crystal, space group, case, method, remark, result, measured
intermetallic MoAl(110) surface, "Fd-3m, No. 227", film 8.7 angstroms in thickness, DFT-PBEsol, -, E_surf 2.27 J/m², -
WMo2STe4Se, Cm, -, rev-vdW-DF2, -, cell volume per atom 23.8 Å³/atom, -
cesium tribromide (CsBr3), "Pnma, No. 62", "Se(Br) (4-fold site), 1/24 substitution", hybrid DFT (HSE06), -, unit cell dimension b 6.834 Å; lattice constant c 9.872 Å, -
FeBi2SnO6, P21/c, -, hybrid DFT (HSE06), -, calculated energy gap 2.82 eV, -
ordered CsYS1.5Te0.5(11-20) surface, "P3m1, No. 156", film 10.3 angstroms in thickness, DFT (r2SCAN), -, electron affinity (EA) 1.90 eV, -
intermetallic ScPtAg(001) surface, "P4/nmm, No. 129", film 8.7 angstroms in thickness, hybrid DFT (HSE06), -, calculated energy gap 0.00 eV, -
niobium silicide (Nb3Si2), "P4/mbm, No. 127", "Fe(Nb) (4-fold site), doped with 16.7% iron", BEEF-vdW, -, density of states N(E) averaged over approximately EF ± 0.4 eV 0.636 states/eV per atom; spin polarization near the Fermi level -11.36 %; total spin magnetic moment of the cell 2.193 Bohr magnetons; largest local magnetic moment (spin contribution) 2.165 Bohr magnetons, -
Ca3IrIn3Ge2, P-62m, -, hybrid DFT (HSE06), doubtful: it includes the strain energy of another functional's geometry, formation energy per atom -0.57 eV per atom, -
NbWS4, R3m, "neutral Nb-on-W antisite (site 1 of 2), 36-atom cell", vdW-DF3-opt2, -, density of states N(E) averaged over approximately EF ± 0.4 eV 0.469 states/eV per atom, -
intermetallic Ti4Nb4Rh, "I4/mmm, No. 139", -, hybrid DFT (HSE06), -, density of states N(E) averaged over approximately EF ± 0.2 eV 1.111 states/eV per atom, -
Ga2NP, -, "(110)-oriented slab, ~9 Å thick, indexed on the ordered crystal's axes, outermost P replaced by As", hybrid DFT (HSE06), -, electron affinity (EA) 3.52 eV, -
In2Al4N5As, "P3m1, No. 156", "Cd(In) (site 1 of 2), 1/6 substitution", DFT (r2SCAN), -, substitutional energy 0.44 eV, -
intermetallic NbVFe2(110) surface, "P4/mmm, No. 123", film 5.9 angstroms in thickness, PBEsol+DMFT, -, maximum dynamically screened moment of a d shell in the paramagnetic state 0.637 Bohr magnetons; largest instantaneous d-shell moment m_inst 1.952 Bohr magnetons; quasiparticle mass renormalization 1.627, -
intermetallic Sc8Ru2Al, "Cm, No. 8", "W(Sc) (5-fold site), 1/24 substitution", DFT (LDA), doubtful: it includes the strain energy of another functional's geometry, substitutional energy 1.69 eV, -
MgPt2In, -, "(100) film, about 8 Å thick ({110} on the underlying tetragonal axes), with Al for the outermost In", DFT (r2SCAN), -, density of states N(E) averaged over approximately EF ± 0.2 eV 0.396 states/eV per atom, -
Cu3In, I4/mmm, "(100) surface, 7.6 Å film", DFT-PBEsol, -, E_surf 1.37 J/m², -
intermetallic Co4ZnGa3(110) surface, "P4/mmm, No. 123", film 10.0 angstroms in thickness, DFT-PBEsol, -, work function 4.94 eV, -
intermetallic Co3Ag(11-20) surface, "P-6m2, No. 187", film 5.2 angstroms in thickness, DFT (r2SCAN), -, work function 4.37 eV, -
intermetallic TiTaCo2Al4, "P4mm, No. 99", -, PBEsol+DMFT, -, maximum dynamically screened moment of a d shell in the paramagnetic state 0.212 Bohr magnetons; largest instantaneous d-shell moment m_inst 1.639 Bohr magnetons, -
Sr2Pt4Ga3Sn, P-4m2, "Pb substituting for Sn, 1 in 4", DFT (r2SCAN), -, a-axis lattice constant 4.483 Å; lattice constant c 10.30 Å; mean distance between the dopant and its 4 nearest neighbours 2.720 Å; atomic volume change ΔΩ/Ω0 0.544 %, -
intermetallic WRu4Al3, "I4/mmm, No. 139", -, SOGGA, -, density of states N(E) averaged over approximately EF ± 0.4 eV 0.386 states/eV per atom, -
intermetallic YbHg, "Pm-3m, No. 221", -, optPBE-vdW, doubtful, density of states N(E) averaged over approximately EF ± 0.4 eV 0.527 states/eV per atom, -
titanium vanadium nitride (Ti2VN3), "P21/m, No. 11", "(010)-oriented surface, film 5.9 angstroms in thickness", DFT (r2SCAN), -, work function 3.40 eV, -
ordered SnS0.75Se0.25Te, "P3m1, No. 156", "V(Sn) (q = 0) (site 1 of 4), periodic cell with 36 atoms", r²SCAN+D3(BJ), -, average outward relaxation of the first-neighbor shell around the defect 0.078 Å; largest displacement of a host atom 2.147 Å, -
intermetallic V3Cr5, "Im-3m, No. 229", -, r²SCAN+rVV10, -, density of states N(E) averaged over approximately EF ± 0.4 eV 0.763 states/eV per atom, -
tetragonal rutile vanadium dioxide, -, "S(O), 1/16 substitution", r²SCAN+D3(BJ), -, substitutional energy 3.58 eV, -
RbLiWO4, I-4, "(100) surface, 11.5 Å film", hybrid DFT (HSE06), -, mean nearest-neighbour (NN) spacing 1.928 Å; separation of the film's two opposite outermost atomic planes 10.16 Å; smallest interatomic separation 1.744 Å, -
ordered InP0.25As0.75(110) surface, "Pmn21, No. 31", film 8.3 angstroms in thickness, MS1, -, electron affinity (EA) 4.04 eV, -
NaCoF3, Pnma, -, r²SCAN+rVV10, not the ground state, largest local magnetic moment (spin contribution) 2.708 Bohr magnetons, "ordered moment 2.89 μB (for Co, 4 K, powder neutron diffraction)"
GaGeSe, "R-3m, No. 166", -, DFT (LDA), without LO-TO splitting, highest phonon wavenumber at q = 0 (without LO–TO splitting) 306 1/cm, -
yttrium iron zinc carbide (Y2FeZnC), "P4/mmm, No. 123", -, DFT (LDA), -, density of states N(E) averaged over approximately EF ± 0.4 eV 0.516 states/eV per atom, -
intermetallic YZr4Ru5(110) surface, "P4/mmm, No. 123", film 6.9 angstroms in thickness, r²SCAN+SOC, -, work function 4.24 eV, -